Na2AgSb (Cmcm): calculated and measured properties

Volume. Calculations give 25.64 Å³/atom with PBEsol, 26.14 Å³/atom with PET-MAD-S 1.6 (machine-learned potential), 26.85 Å³/atom with PBE, 24.01 Å³/atom with LDA, 26.22 Å³/atom with r²SCAN, 25.68 Å³/atom with r2SCAN+rVV10 and 23.59 Å³/atom with PET-OMAD-S+D3(BJ) (machine-learned potential). In the lab it is 26.50 Å³/atom (diffraction).